DFT results

GGA-PBEsol gives MnP-type PtGe [Pnma] (+1.6% biaxial strain in the (001) plane) a volume per atom of 16 Å³/atom. In experiments on unstrained PtGe (Pnma), the volume is 16.08 Å³/atom (diffraction).
r²SCAN predicts that tetragonal strontium zirconium ruthenium oxide (Sr₂ZrRuO₆) [No. 87] (+1.5% biaxial strain in the (001) plane) has a volume per atom of 13 Å³/atom.
r²SCAN predicts that cubic titanium chromium nitride (TiCr₃N₄) [No. 221] (remark: not the ground state) has a volume per atom of 9 Å³/atom.
CHGNet 0.3.0 (machine-learned potential) predicts that Th2Co17 [R-3m] (-3% uniaxial strain along [11-20]) has a volume per atom of 13 Å³/atom.
GGA-PBE gives monoclinic ordered Ge₀.₅SiSn₀.₅C [No. 8] (+0.75% biaxial strain in the (100) plane) a volume per atom of 16 Å³/atom.
PET-OMat-S+D3(BJ) (machine-learned potential) predicts that trigonal ordered W₀.₅Mo₀.₅S₁.₅Se₀.₅ [No. 156] (-4.5% uniaxial strain along [0001]) has a volume per atom of 17 Å³/atom.
r²SCAN+D3(BJ) gives tetragonal Bi₂Pd a volume per atom of 24 Å³/atom. In the lab, it shows a volume of 24.46 Å³/atom (diffraction).
MACE-MPA-0 (machine-learned potential) gives rhombohedral ruthenium cobalt silicide (RuCo₃Si₄) [No. 146] (+1% biaxial strain in the (0001) plane) a volume per atom of 12 Å³/atom.
PET-MAD-S 1.6 (machine-learned potential) gives YN [F-43m] a volume per atom of 18 Å³/atom. Experiment gives YN (Fm-3m) a volume of 14.65 Å³/atom (diffraction).
GGA-PBEsol gives In2AlGaAs4 [P3m1] (at 3 GPa) a volume per atom of 24 Å³/atom.
MACE-MPA-0 (machine-learned potential) gives orthorhombic iron nickel boride (FeNiB) [No. 69] (-1% biaxial strain in the (100) plane) a volume per atom of 9 Å³/atom.
PET-OMat-S (machine-learned potential) predicts that tetragonal lithium iron copper oxide (Li₂FeCuO₄) [No. 119] (-0.5% uniaxial strain along [001]) has a volume per atom of 9 Å³/atom.
GGA-PBEsol gives orthorhombic sodium scandium bismuth arsenide (NaScBi₂As₂) [No. 25] a volume per atom of 25 Å³/atom.
GGA-PBEsol predicts that SrAl2TiO6 [I-42m] has a volume per atom of 10 Å³/atom.
GGA-PBEsol gives B3N2P [Cm] a volume per atom of 8 Å³/atom.
optB88-vdW gives Ni2OSI2 [Pmm2] a volume per atom of 21 Å³/atom.
GGA-PBE predicts that KMgSb [P4/nmm] (-2% biaxial strain in the (001) plane) has a volume per atom of 32 Å³/atom. Measurements on unstrained KMgSb (P4/nmm) find a volume of 31.65 Å³/atom (diffraction).
PBE+U gives monoclinic lanthanum nickel vanadium oxide (La₈Ni₂V₂O₁₇) [No. 5] a volume per atom of 14 Å³/atom.
PET-MAD-S 1.6 (machine-learned potential) gives monoclinic ordered InP₀.₅As₀.₂₅Sb₀.₂₅ [No. 8] a volume per atom of 29 Å³/atom.
SevenNet-l3i5 (machine-learned potential) predicts that trigonal ordered CuIn₀.₅Al₀.₅S₂ [No. 164] has a volume per atom of 21 Å³/atom.
GGA-PBEsol gives tetragonal copper bismuth telluride (CuBiTe₂) [No. 115] a volume per atom of 33 Å³/atom.
PBEsol+D3(BJ) gives trigonal ordered Hg₀.₂₅Zn₀.₇₅Se₀.₅Te₀.₅ [No. 156] (-3% biaxial strain in the (0001) plane) a volume per atom of 26 Å³/atom.
MACE-MPA-0+D3(BJ) (machine-learned potential) predicts that trigonal Zn₂PCl [No. 156] (-1.2% biaxial strain in the (0001) plane) has a volume per atom of 22 Å³/atom.
MACE-MPA-0+D3(BJ) (machine-learned potential) predicts that trigonal ordered In₀.₇₅Al₀.₂₅Sb [No. 156] has a volume per atom of 33 Å³/atom.